Computed values

Formula & Space group & Method & Result & expt. \\
\hline
orthorhombic BaV2O6·H2O & P2_12_12_1 & revPBE+D3 & G_iso 16.6 GPa; E (polycrystalline average) 42.7 GPa; isotropic transverse contraction ratio 0.289; C11 55.8 GPa; C12 30.7 GPa; C13 24.8 GPa & - \\
FeSi-type CoSi & - & DFT-r2SCAN & G_iso 134 GPa; E (polycrystalline average) 341 GPa; C11 424 GPa; C12 162 GPa; C13 162 GPa; C33 424 GPa & C11 = 345.3 GPa (single crystal, 300 K), C12 = 133.2 GPa (single crystal, 6.5 K, sound velocities) \\
orthorhombic PbCsBr3 & - & r²SCANh & G_iso 7.05 GPa; E (polycrystalline average) 18.8 GPa; isotropic transverse contraction ratio 0.333; C11 29.2 GPa; C12 11.9 GPa; C13 17.5 GPa & Young's modulus = 15.8 GPa \\
α-Fe2O3 & - & DFT-r2SCAN & G_iso 87.3 GPa; E (polycrystalline average) 230 GPa; isotropic transverse contraction ratio 0.318; C11 351 GPa; C12 167 GPa; C13 140 GPa & shear modulus = 95.2 GPa (hematite), Young's modulus = 275 GPa (hematite), Poisson's ratio = 0.318 (hematite, sample density 5.007 g/cm3, from sound velocities), C11 = 355.9 GPa (single crystal, 298 K, ultrasonic) \\